Simulation summary

## Mg2PCl (R3m), +2.4% biaxial strain in the (0001) plane, other dimensions held
DFT (LDA) results
remark: doubtful: the gap is so narrow that the bands may be crossed or inverted
calculated energy gap: 0.10 eV

## ScPb2TaO6 (P4/mmm, #123)
DFT-r2SCAN results
calculated energy gap: 2.48 eV

## ScIn3O6 (R3, #146)
DFT-PBEsol results
calculated energy gap: 1.87 eV

## Ba4HfZrTi2O12 (I4/mmm, #139), biaxially strained by -0.5% in the (001) plane
DFT-PBEsol results
calculated energy gap: 2.26 eV

## Pb3ZrSn2O9 (P4mm, #99), lattice fixed to that of Pb3ZrTi2O9
DFT-HSE06 results
calculated energy gap: 3.49 eV

## BaSc2TiO6 (R32, #155), at 2.5 GPa
DFT-PBE results
calculated energy gap: 2.10 eV

## tantala (Ta2O5) (Cmmm, #65)
DFT-PBEsol results
calculated energy gap: 2.07 eV
lab value: Ta2O5 (phase not stated): band gap 3.9 eV

## hcp titanium, at 4 GPa
DFT-r2SCAN results
calculated energy gap: 0.00 eV
lab value: Ti (P63/mmc) at ambient pressure: band gap 0 eV (a metal, no gap)

## CoNiGeSi (Pm, #6), uniaxial [100] strain of -0.8%
DFT-PBEsol results
calculated energy gap: 0.00 eV

## 3C-SiC (F-43m)
DFT-HSE06 results
calculated energy gap: 2.34 eV
lab value: band gap 2.23 eV (3C)

## ordered AlP0.5As0.5 (R3m, #160), uniaxial [11-20] strain of -0.75%
DFT-PBE results
calculated energy gap: 1.34 eV

## ordered Hf0.25Zr0.75O2 (P4/mmm, #123), at 5 GPa
DFT-PBEsol results
calculated energy gap: 3.39 eV

## Li2Pt7Pd7 (C2, #5), biaxially strained by +1% in the (001) plane
DFT-PBEsol results
calculated energy gap: 0.00 eV

## TlGaPAs (Pmm2, #25), uniaxial [001] strain of -1%
DFT-HSE06 results
remark: doubtful: the step to a band edge, which was taken from another method's bands, may not hold here
calculated energy gap: 0.00 eV

## ordered Sn0.75Ge0.25O, free-standing 2D crystal
r2SCAN+rVV10 results
calculated energy gap: 3.08 eV

## HfZrNb2O8 (P-4m2, #115), biaxially strained by -1.5% in the (001) plane
WC results
calculated energy gap: 0.00 eV

## cubic PbTiO3 (Pm-3m), started as Pmmm
DFT-HSE06 results
calculated energy gap: 2.74 eV

## anti-CdI2-type Ti2O (P-3m1), at 4 GPa
DFT-PBE results
calculated energy gap: 0.00 eV

## ordered PtGe0.5Si0.5 (Pmc21, #26), -4.5% [010] uniaxial strain, lateral dimensions fixed
DFT-PBE results
calculated energy gap: 0.00 eV

## LiSbS2 (P4/mmm, #123)
rSCAN results
calculated energy gap: 0.00 eV

## WSSe, sheet
PBE0@PBE results
calculated energy gap: 3.00 eV

## paraelectric LN, biaxially strained by -4.5% in the (0001) plane, cell otherwise fixed
DFT-PBEsol results
calculated energy gap: 2.78 eV
lab value: unstrained LiNbO3 (R3c): optical gap 3.78 eV

## Sc3InAlN5 (I4mm, #107)
DFT-PBEsol results
calculated energy gap: 0.27 eV

## indium bismuthide (InBi) (P63/mmc, #194)
WC results
calculated energy gap: 0.00 eV